Calculated properties

V2STe2 (P-6m2), spins alternating (0001) planes / PBEsol / net magnetic moment μ 0.24 μ_B/atom
Fe3PtPd4Ni4 (Pmm2), +2.25% shear strain between [100] and [010] / AM05 / net magnetic moment μ 1.13 μ_B/atom
ordered Co2Si0.75Ge0.25 (Pm) / PBE / net magnetic moment μ 0.26 μ_B/atom
Sn2Fe3La (P6/mmm) / PBE / net magnetic moment μ 1.01 μ_B/atom
Al2CoIr (P4/mmm), +2.4% [100] uniaxial strain / PBE / net magnetic moment μ 0.06 μ_B/atom
CuGdLaO4 (I4mm), (001) in-plane biaxial strain of +0.75% / PBE / net magnetic moment μ 0.99 μ_B/atom
V2HfO6 (C2) / PBE / net magnetic moment μ 0.22 μ_B/atom
Al2AgCo (P4/mmm) / LDA / net magnetic moment μ 0.09 μ_B/atom
V3NbO8 (Cmmm), applied [001]–[010] shear of +1.12% / PBE / net magnetic moment μ 0.33 μ_B/atom
VZr11O24 (Pmm2), (001) in-plane biaxial strain of +3% / r2SCAN / net magnetic moment μ 0.03 μ_B/atom
WMn2O6 (Cmce) / PBE+U / net magnetic moment μ 0.89 μ_B/atom
FePd (iron palladium) (R-3m) / PBE / net magnetic moment μ 1.62 μ_B/atom [experiment: Fe0.5Pd0.5 (alloy, Fm-3m): saturation moment per atom = 1.604 μB]